DFT results

At the the study of a defect (r2SCAN+rVV10, against HSE06's band edges, with one trapped carrier's self-interaction removed) level, the N interstitial in orthorhombic PrTeI (Pmmn, orthorhombic) shows a defect's formation energy in mid-gap, under the growth that favours it of 1.89 eV and an interstitial's formation energy in mid-gap, from its element of 0.86 eV. According to r2SCAN, orthorhombic MgF₂ (Pbcn, orthorhombic) has a bulk modulus of 102 GPa. Experimentally, MgF2 (Pbcn) has a bulk modulus of 69 GPa (α-PbO2 type). At the the study of a defect (r2SCAN, against HSE06's band edges, with one trapped carrier's self-interaction removed) level, a Hg dopant on an In site in cubic In₄GeS₄ (Pa3̄, cubic) shows a defect's formation energy in mid-gap, under the growth that favours it of 1.26 eV. According to r2SCAN, the (112) tetragonal KSrBi₂ surface (P4/mmm, tetragonal) has a surface energy of 0.32 J/m². According to r2SCAN, hexagonal Ba(BF₄)(PF₆) (P6̄2m, hexagonal) has an energy of formation of -3.30 eV per atom. At the r2SCAN+rVV10 level, orthorhombic Tb₂SbSe (Pmmn, orthorhombic) (remark: 100% if the elements aren't told apart) shows a share of the equilibrium shape on its main form of face of 66 %. At the a hydrogen-like model (on r2SCAN+rVV10's band mass) level, interstitial Cu in Ag2HgSnS4 (Pmn21) (remark: a hydrogen-like estimate) shows a defect's donor level, below the conduction-band bottom of 0.01 eV and a defect's deepest level, from the nearer band edge of 0.01 eV. At the r2SCAN level, monoclinic Th₂C₂Te (C2/c, monoclinic) shows a volume of 21.9 Å³ per atom. According to r2SCAN+U, spinel Ni₂GeO₄ has an energy of formation of -1.59 eV per atom. According to r2SCAN+rVV10, SrZrO3 (Pnma) (no spin) has a volume of 13.8 Å³ per atom. Measurements on SrZrO3 (Pnma) find a volume of 13.79 Å³/atom (diffraction). According to HSEsol, monoclinic Cs₁₂Pb₁₁AlBr₂₄Cl₁₂ (Cm, monoclinic) (remark: the magnetic order is undecided) has a largest atomic moment of 0.24 μB and a magnetisation of 0.01 T. At the r2SCAN level, the N interstitial in FeB-type TiSi (Pnma, orthorhombic) shows a binding energy of one added N atom of -0.46 eV, a volume that one added N atom takes up of 6.0 Å³ and a change of the cell's net moment with one N atom added of 0.00 μB. According to HSE06, triclinic ordered Ga₀.₅Al₁.₅O₃ (P1̄, triclinic) has a calculated least direct gap of 5.94 eV and a calculated band gap with spin-orbit coupling of 5.76 eV. As measured, Ga0.5Al1.5O3 (alloy, R-3c) has a band gap of 7.88 eV (film, XPS energy-loss onset). At the r2SCAN level, tetragonal Sc₄HfN₅ (I4/mmm, tetragonal) shows a volume of 11.4 Å³ per atom. At the r2SCAN level, orthorhombic Sr₃Hg₃Sn₂ (Cmcm, orthorhombic) shows a net moment of 0.00 μB per atom. According to r2SCAN, arsenopyrite-type RhP2 (P21/c) has an energy of formation of -0.74 eV per atom.